Calculated properties

Q: What does SCAN give for LiScPd2 (P4/mmm)?
A: The density of states N(E) averaged over approximately E_F ± 0.4 eV is 0.301 states/eV per atom.

Task: estimate the HSE06 result for Y3Au3Ag3Al2Ga (Imm2) (+3.6% [001] uniaxial strain, lateral dimensions fixed).
Answer: computed band gap 0.00 eV

Q: What does EAM (force field) give for MoPt2-type WPt2 (-1.5% [100] uniaxial strain)?
A: The mean atomic volume is 16.0 A^3/atom.

Task: estimate the r2SCAN result for FrRbAg2Te2 (P-3m1) (P = 4.5 GPa).
Answer: computed minimum direct energy gap 1.148 eV

Q: What does r2SCAN+SOC give for Rb2LiIrBr6 (P-3m1) (remark: doubtful)?
A: The hole effective mass m_h* harmonically averaged over directions is 7.803 m_0.

Task: estimate the HSE06 result for Cs2SI3ClBr2 (Fmm2).
Answer: computed band gap 1.63 eV

Q: What does LAK give for Pb2MgN6C6O6 (R-3) (with the lattice vectors of Ba2MgN6C6O6)?
A: The computed minimum direct energy gap is 4.282 eV.

Task: estimate the evGW@r2SCAN result for SiSSe (Ima2) (P = 6 GPa).
Answer: computed band gap 3.36 eV

Q: What does r2SCAN give for Ca2LaNbO6 (R3) (P = 4 GPa)?
A: The computed band gap is 4.26 eV.

Q: What does LAK give for Hf3Zn (P4/mmm)?
A: The formation energy per atom is -0.10 eV/atom.

Q: What does r2SCAN give for β-cristobalite silica (I-42d) (remark: without LO-TO splitting)?
A: The highest optical phonon frequency at Γ is 1138 cm⁻¹.
When SiO2 (P42/mnm) is measured, the highest zone-centre phonon is 966.2 cm⁻¹ (Raman).

Task: estimate the HSE06 result for CaMo2O4 (I4_1/amd) (+2.4% [100] uniaxial strain).
Answer: magnetic moment per atom 0.00 μB/atom

Task: estimate the r2SCAN+rVV10 result for Ti3Cu4 (I4/mmm).
Answer: magnetic moment per atom 0.06 μB/atom

Q: What does HSE06 give for Zr4InSnN2 (P-6m2)?
A: The incompressibility is 149 GPa.

Task: estimate the GAM result for Na2TlNbO4 (I-42m).
Answer: average electron effective mass 0.69 m_0

Q: What does rVV10 give for SnPb2O4 (P1)?
A: The formation energy per atom is -1.32 eV/atom.

Q: What does PET-OMat-S (machine-learned potential) give for Hf2SiO (P6_3/mmc) (+1.5% (0001) biaxial strain, out-of-plane dimension fixed)?
A: The lowest optical-branch frequency at the BZ center (negative for an imaginary mode) is 51.17 cm⁻¹.

Q: What does LDA give for Nb3Te2 (I4/mmm) (+2% (001) biaxial strain, out-of-plane dimension fixed)?
A: The density of states N(E) averaged over approximately E_F ± 0.2 eV is 0.559 states/eV per atom.

Task: estimate the PBEsol result for Sr2OsO6 (P-3).
Answer: mean atomic volume 12.4 A^3/atom

Task: estimate the Stillinger-Weber (force field) result for Zn2STe (R3m) (+3% biaxial strain in the (10-10) plane).
Answer: elastic strain energy 17.86 meV per atom and mean in-plane stress (negative in compression) 3.714 GPa

Q: What does HSE06 give for silver thiophosphate (P-43m) ((111) plane strained biaxially by +1.5%)?
A: The computed band gap is 1.18 eV.
In experiments on unstrained Ag3PS4 (Pmn21), the band gap is 2.43 eV (powder, diffuse reflectance).

Task: estimate the HSE06 result for Li2AgIn (F-43m).
Answer: computed band gap 0.00 eV

Q: What does rSCAN give for AgIn (P6_3/mmc)?
A: The mean atomic volume is 22.8 A^3/atom.

Q: What does vdW-DF2 give for RbBrCl2 (R-3m)?
A: The incompressibility is 16 GPa.

Q: What does r2SCAN+D3(BJ) give for Na2Hf2O5 (C2/m) (+1.5% [100] uniaxial strain)?
A: The direction-averaged optical dielectric constant is 2.875 and the orientationally averaged refractive index in the long-wavelength limit is 1.696.

Q: What does PBEsol give for AuNbF6 (Fm-3m)?
A: The mean atomic volume is 20.7 A^3/atom.

Task: estimate the HISS result for perovskite potassium zinc fluoride.
Answer: computed minimum direct energy gap 9.168 eV

Task: estimate the HSE06 result for BaAu2O2 (I41/amd).
Answer: lowest optical-branch frequency at the BZ center (negative for an imaginary mode) -72.30 cm⁻¹

Task: estimate the r2SCAN+D3(BJ)-ATM result for Be2PN3 (Cmc21) (+1.5% uniaxial strain along [001], other dimensions held).
Answer: static relative permittivity 8.8

Q: What does HSE06 give for ThCr2Si2-type LaCo2P2 (P = 4 GPa)?
A: The density of states N(E) averaged over approximately E_F ± 0.2 eV is 0.419 states/eV per atom, the degree of spin polarisation around E_F is 12.29 % and the max. atomic spin moment m_s is 0.886 μB.
As measured, LaCo2P2 (I4/mmm) has an ordered moment of 0.44 μB (for Co, by neutron diffraction, on a polycrystal).

Q: What does r2SCAN+rVV10 give for CrSbF6 (R-3) (applied [1-100]–[0001] shear of +3%)?
A: The max. atomic spin moment m_s is 2.565 μB.

Task: estimate the optPBE-vdW result for SnSi4Ge2C (Cm) (remark: without LO-TO splitting).
Answer: highest optical phonon frequency at Γ 678 cm⁻¹